Calculated properties

formula & symmetry & functional & result & experiment \\
\hline
NbAlB & Cmcm & GGA-PBE & bulk elastic modulus 180 GPa & - \\
LiIrP & P4/nmm & r²SCAN & net magnetization 0.00 μB/atom & - \\
strontium zinc tungstate & P2$_{1}$/c & HSE & theoretical band gap E$_{g}$ 4.61 eV & - \\
MnFe$_{2}$As$_{3}$ & P6$_{3}$/mcm & GGA-PBE & net magnetization 0.00 μB/atom & - \\
Mn2SnBi & P-6m2 & r²SCAN & maximum on-site magnetic moment 3.87 Bohr magnetons; spontaneous magnetization 0.92 T; abs(P(E$_{F}$)) 36 %; min(E$_{non}$-FM) − E$_{FM}$ 22.6 meV per magnetic atom & - \\
CaMgSi & Pnma & LAK & atomic volume 22.6 Å3/atom & volume = 22.93 Å³/atom (296 K, diffraction) \\
BaTh2PN5 & I4/mcm & G0W0@r2SCAN, before the exciton & theoretical QP gap E$_{g}$ (G₀W₀, no e–h interaction) 2.45 eV & - \\
ordered Sr$_{0.5}$Ca$_{0.5}$TcO$_{3}$ & Pmc2$_{1}$ & r²SCAN & atomic volume 12.0 Å3/atom & - \\
NaCl-type cadmium sulphide & - & GGA-PBE & mass density 5.78 g cm⁻³; cohesion energy 2.43 eV per atom & CdS (P63mc): cohesive energy = 2.84 eV per atom (heats of formation); CdS (hexagonal, P63mc): density = 4.8 g/cm³ \\
zirconium trisulfide & P2$_{1}$/m & r²SCAN & enthalpy of formation -1.42 eV per atom & formation enthalpy = -619.8 kJ/mol, or -1.606 eV/atom (powder, assessed value from Chemical Thermodynamics of Zirconium) \\
ordered Cs$_{1.5}$Li$_{1.5}$As & R$\bar{3}$m & r2SCAN+rVV10 & net magnetization 0.00 μB/atom & - \\
KMnCrTe2 & Cccm & r²SCAN & atomic volume 29.0 Å3/atom & - \\
bismuth tetroxide & P4$_{2}$/mnm & HSE & mass density 8.80 g cm⁻³ & - \\
Cs$_{2}$AgLuCl$_{6}$ & Fm$\bar{3}$m & r²SCAN & net magnetization 0.00 μB/atom & - \\
Rb$_{2}$HfO$_{3}$ & Cmcm & G0W0@r2SCAN (with r2SCAN's spin-orbit coupling added) & theoretical minimum direct band gap (G0W0+SOC) 6.00 eV; theoretical energy of the minimum direct gap above E$_{g}$ in G₀W₀ with SO coupling 0.04 eV & - \\
sodium orthoniobate & P2/c & r²SCAN & atomic volume 12.0 Å3/atom & Na3NbO4 (C2/m): volume = 12.25 Å³/atom (300 K, diffraction) \\
perovskite InCrO$_{3}$ & - & GGA-PBE & atomic volume 10.8 Å3/atom & - \\
Ni3CdB & Pm-3m & r²SCAN & bulk elastic modulus 178 GPa & - \\
Na$_{2}$Al$_{2}$O(BO$_{3}$)$_{2}$ & P312 & r2SCAN+rVV10 & mass density 2.56 g cm⁻³; energy relative to competing phases 24 meV per atom; cohesion energy 6.05 eV per atom & Na2Al2O(BO3)2 (trigonal, P-31c): density = 2.532 g/cm³ (powder, calculated from X-ray cell, X-ray Rietveld refinement) \\
BC$_{3}$ & P6/mmm & r2SCAN+rVV10 & mass density 1.84 g cm⁻³; energy relative to competing phases 245 meV per atom; cohesion energy 7.15 eV per atom; N(E$_{F}$) 0.03 per eV per atom & - \\
H$_{4}$POBr & P1 & HSE06+D3 & net magnetization 0.00 μB/atom & - \\
LiBePO4 & P21/c & r²SCAN & atomic volume 9.9 Å3/atom & - \\
KNa$_{2}$Bi & Fm$\bar{3}$m & HSEsol & net magnetization 0.00 μB/atom & - \\
Fe$_{2}$AlS$_{4}$ & Fd$\bar{3}$m & r²SCAN & atomic volume 18.2 Å3/atom & - \\
silver(I) molybdate & Fddd & GGA-PBE & theoretical E$_{g}$^dir 1.95 eV & Ag2MoO4 (Fd-3m): optical gap = 3.38 eV (the highest of five samples, the lowest being 3.30 eV, at an unstated temperature, by diffuse reflectance, on a powder) \\
KMnS$_{2}$ & C2/c & r2SCAN+rVV10 & maximum on-site magnetic moment 3.26 Bohr magnetons; spontaneous magnetization 0.00 T; min(E$_{non}$-FM) − E$_{FM}$ -159 meV per magnetic atom & - \\
Li$_{3}$SiBO$_{5}$ & P1 & r²SCAN & enthalpy of formation -2.60 eV per atom & - \\
ZrCu4Ag & F-43m & r²SCAN & net magnetization 0.00 μB/atom & - \\
Cd4I5Cl & P3m1 & HSE & theoretical E$_{g}$^dir 2.84 eV & - \\
BeMnVO$_{7}$ & P2$_{1}$ & GGA-PBE & atomic volume 17.8 Å3/atom & - \\
Ba2Mg(BO3)2 & R-3m & HSE & theoretical band gap E$_{g}$ 6.73 eV & - \\
Gd$_{3}$Ag$_{7}$In$_{2}$ & I4/mmm & r²SCAN & maximum on-site magnetic moment 7.13 Bohr magnetons; spontaneous magnetization 0.33 T; abs(P(E$_{F}$)) 3 %; min(E$_{non}$-FM) − E$_{FM}$ -12 meV per magnetic atom & - \\